{"compound": "wurtzite ZnTe", "method": "vdW-DF-C09", "computed Eg [eV]": 1.44, "observed": "ZnTe (P63mc): band gap 2.3 eV (nanostructure, micro-photoluminescence of single nanowires at room temperature)"}
{"compound": "Ti2Co3Si", "space_group": "P-3m1, no. 164", "method": "PBEsol+DMFT", "computed Eg [eV]": 0.00}
{"compound": "KAlO2", "space_group": "Pbca", "system": "+1.6% biaxial strain in the (001) plane, other dimensions held", "method": "DFT-HSE06", "computed Eg [eV]": 5.61}
{"compound": "Si2H2Cl4", "space_group": "P2_1/c, no. 14", "system": "+1.5% axial strain in the [001] direction", "method": "MS-PBEl", "computed Eg [eV]": 5.20}
{"compound": "W4MoNbCN5", "space_group": "Pm, no. 6", "method": "HSEsol", "computed Eg [eV]": 0.00}
{"compound": "Sn4AgAuCuCo", "space_group": "Cm, no. 8", "method": "DFT-HSE06", "computed Eg [eV]": 0.00}
{"compound": "Zn2GaMg", "space_group": "Pmma", "system": "-2% uniaxial strain along [001]", "method": "HSE12s+SOC", "computed Eg [eV]": 0.00}
{"compound": "PtCdLa2O6", "space_group": "R-3, no. 148", "system": "+2.4% axial strain in the [1-100] direction", "method": "DFT-HSE06", "computed Eg [eV]": 3.39}
{"compound": "PbZn7O8", "space_group": "P3m1", "method": "DFT-HSE06", "computed Eg [eV]": 2.41}
{"compound": "vacancy-ordered double perovskite Cs2PtCl6", "space_group": "Fm-3m", "method": "DSH", "computed Eg [eV]": 5.00, "observed": "optical gap 2.16 eV (powder)"}
{"compound": "CdCaOS", "space_group": "P6_3mc, no. 186", "system": "+1.5% axial strain in the [0001] direction", "method": "DFT-HSE06", "computed Eg [eV]": 2.74}
{"compound": "Cu2PdFe", "space_group": "I-4m2, no. 119", "method": "DFT-HSE06", "computed Eg [eV]": 0.00}
{"compound": "HgCd3S3Se", "space_group": "P4/mmm, no. 123", "method": "sX-LDA", "computed Eg [eV]": 0.00}
{"compound": "Ag7Pb3", "space_group": "C2/m", "system": "at 7.5 GPa", "method": "DFT-HSE06", "computed Eg [eV]": 0.00}
{"compound": "C6Br4O6Ru2", "space_group": "C2/m, no. 12", "system": "at a pressure of 4 GPa", "method": "r²SCAN+D3(BJ)-ATM", "computed Eg [eV]": 2.52}
{"compound": "Sn3O", "space_group": "P4/mmm, no. 123", "method": "DFT-r2SCAN", "computed Eg [eV]": 0.00}
{"compound": "Sr2RhCdN", "space_group": "P4/mmm", "system": "-1% uniaxial strain along [001]", "method": "DFT-HSE06", "computed Eg [eV]": 0.00}
{"compound": "Na2La2SbCl5", "space_group": "I4/mmm", "system": "at 0.5 GPa", "method": "GW (G0W0@r²SCAN)", "computed Eg [eV]": 0.50}
{"compound": "Al2Cu2Se2TeS", "space_group": "P1, no. 1", "method": "DFT-HSE06", "computed Eg [eV]": 2.18}
{"compound": "Pd7Sn3", "space_group": "C2/m", "system": "+3% biaxial strain in the (001) plane, other dimensions held", "method": "HSE03", "computed Eg [eV]": 0.00}
{"compound": "TiPb2O4", "space_group": "I4/mmm, no. 139", "system": "at a pressure of 9 GPa", "method": "DFT-PBEsol", "computed Eg [eV]": 1.10}
{"compound": "LaO2", "space_group": "Fm-3m, no. 225", "method": "DFT-r2SCAN", "remark": "doubtful: a missing or small moment may come from starting with too little spin, or none", "computed Eg [eV]": 0.00}
{"compound": "Bi2Ni2YCe", "space_group": "P-4m2, no. 115", "method": "DFT-PBEsol", "computed Eg [eV]": 0.00}
{"compound": "Cu7Ag", "space_group": "Fm-3m", "system": "on the lattice of Pd7Ag", "method": "DFT-HSE06", "computed Eg [eV]": 0.00}